Computed values

formula, symmetry, case, experiment, functional, remark, result
Zn₂Ti, "I4/mmm, no. 139", -, Zn2Ti (P63/mmc): volume = 15.19 Å³/atom (diffraction), PBEsol, -, volume 14.4 Å³ per atom
CdMgSc₆C₂, "Fm-3m, no. 225", -1.5% isotropic strain within the (001) plane, -, PBEsol, -, "density of states within about 0.2 eV of the Fermi level 1.288 states/eV per atom; energy relative to the unstrained cell 2.875 meV/atom; mean in-plane stress, positive in tension -2.197 GPa"
rhombohedral NbLiO₃, "R3c, no. 161", "-3% strain along [1-100], no Poisson relaxation", -, AM05, doubtful, electron effective mass 1.09 electron masses
VOS, "Pmn2₁, no. 31", same cell size and shape as TaOS, -, vdW-DF, -, magnetic moment 0.33 μB per atom
K₂ClF, "P4/mmm, no. 123", -, -, LDA, -, electron effective mass 0.48 electron masses
Al₅Cu₂NiRh₂, "C2/m, no. 12", -0.8% [010] uniaxial strain, -, PBEsol, -, lattice constant a 11.57 Å; lattice constant b 3.975 Å; lattice constant c 6.997 Å; density 6.399 g/cm³; mean distance to the nearest neighbour 2.451 Å; shortest distance from Rh to its first shell of neighbours 2.503 Å
NiPtO₄, "C2/m, no. 12", -1% isotropic strain within the (100) plane, -, PBE+D3(BJ), -, "energy relative to the unstrained cell 2.997 meV/atom; mean in-plane stress, positive in tension -3.962 GPa"
epsilon-InSe, -, -1.5% isotropic strain within the (0001) plane, "unstrained InSe (P-6m2): band gap = 1.31 eV (4 K, near-band-edge photoluminescence peak)", LDA (VWN), -, calculated band gap 0.37 eV
Li₂ClBr, "R-3m, no. 166", +1.5% [1-100]/[0001] shear strain, -, GW (G0W0@PBE), -, calculated smallest direct gap 7.346 eV
V3Pb, P63/mmc, -, V3Pb (Pm-3n): volume = 15.04 Å³/atom (diffraction), PET-OMat-S (machine-learned potential), -, volume 16.5 Å³ per atom
Ga4AlAs5, Cm, -, -, PET-OMat-S+D3(BJ) (machine-learned potential), -, volume 22.9 Å³ per atom
Sc₂BeP₂S, "P-6m2, no. 187", -, -, r2SCAN, -, formation energy -1.13 eV per atom
WSi2, P6/mmm, -, "WSi2 (hexagonal, P6222): band gap = 0.4 eV (film, resistivity vs temperature)", PBE, -, calculated band gap 0.00 eV
PbK₄I₆, "Pbam, no. 55", +1% [001] uniaxial strain, -, PBEsol, -, "energy relative to the unstrained cell 0.235 meV/atom; uniaxial stress, positive in tension 0.199 GPa"
cubic FeS₂, -, -, "a = 5.407 Å (pyrite, 299 K), density = 4.9 g/cm³ (pyrite)", PBE, -, lattice constant a 5.403 Å; density 5.051 g/cm³; mean distance to the nearest neighbour 2.216 Å
B2 CoTi, -, -, -, CHGNet 0.3.0 (machine-learned potential), -, volume 13.3 Å³ per atom
GaAl5N6, P3m1, -, -, PBEsol, -, density 3.764 g/cm³; mean distance to the nearest neighbour 1.899 Å; lattice constant a 3.124 Å; lattice constant c 15.06 Å; mean distance from the Ga site to its 4 nearest neighbours 1.933 Å
GePtS2Se2, P3m1, +3% biaxial strain in the (0001) plane, -, PBE+D3(BJ), -, lattice constant a 3.698 Å; lattice constant c 20.74 Å; density 6.623 g/cm³; mean distance to the nearest neighbour 2.498 Å; shortest distance from Ge to its first shell of neighbours 2.508 Å; longest distance from Ge to its first shell of neighbours 2.597 Å
HfGeTi2O8, Pmm2, +2.25% shear strain between [010] and [001], -, r2SCAN0, -, calculated smallest direct gap 4.970 eV
ZnMgCl₄, "C2/m, no. 12", -1.6% isotropic strain within the (100) plane, -, PBE+D3(BJ), -, volume 21.3 Å³ per atom
TaVWC2, R3m, on the lattice of HfVWC2, -, PBEsol, -, "density of states within about 0.2 eV of the Fermi level 0.658 states/eV per atom; Drude plasma energy (mean over directions) 5.553 eV; Drude plasma energy (in the basal plane) 5.197 eV; Drude plasma energy (along c) 6.205 eV; resistivity times mean free path, ρλ (mean over directions) 7.812 10⁻¹⁶ Ω m²; resistivity times mean free path, ρλ (in the basal plane) 8.482 10⁻¹⁶ Ω m²"
Cu₂GePBi, "P4mm, no. 99", -, -, PBE, -, volume 20.7 Å³ per atom
Al₆AgAuHf₄, "C2/m, no. 12", -, -, MACE-MPA-0 (machine-learned potential), -, volume 17.6 Å³ per atom
Ru2Si3, Pbcn, -, "hole mass = 7.5 m_e (orthorhombic, Hall mobility and Seebeck)", PBEsol, -, hole mass (harmonic mean over directions) 0.265 m_e
LiMg14Sn, Amm2, -, -, PBEsol, -, formation energy -0.05 eV per atom
BeTiCTe, R3m, -, -, LDA, -, density of states within about 0.2 eV of the Fermi level 0.693 states/eV per atom; mean Fermi velocity 3.203 10⁵ m/s
AlGa₃N₄, "Cm, no. 8", -, -, PBE, -, volume 11.5 Å³ per atom
Pb3HfSn2O9, Cmmm, -, -, HSE06@PBE, -, calculated smallest direct gap 3.822 eV
GaYN₂, "P3m1, no. 156", -, -, PET-OMAD-S (machine-learned potential), -, elastic constant C44 30.11 GPa; Poisson's ratio (Hill average) 0.377; longitudinal speed of sound in a polycrystal 5.791 km/s; transverse speed of sound in a polycrystal 2.576 km/s; elastic Debye temperature 353.8 K
Ge₃Si₃N₈, "C2, no. 5", "-3% strain along [001], no Poisson relaxation", -, PBEsol, -, electron effective mass 0.46 electron masses
Co2PtNiGe8, C2/m, -0.8% biaxial strain in the (001) plane, -, PET-OMat-S (machine-learned potential), -, volume 16.0 Å³ per atom
Co₃Mn₃AsP₂, "P-62m, no. 189", +4.5% [1-100]/[11-20] shear strain, -, PBE, -, mean distance to the nearest neighbour 2.291 Å; shortest distance from As to its first shell of neighbours 2.339 Å; longest distance from As to its first shell of neighbours 2.493 Å